DFT results

Calculations on wurtzite AlSb (P63mc) (+0.75% biaxial strain in the (0001) plane) with PBE+D3(BJ) yield an atomic volume of 30 Å3/atom. In the lab, unstrained AlSb (F-43m) shows a volume of 28.86 Å³/atom (diffraction).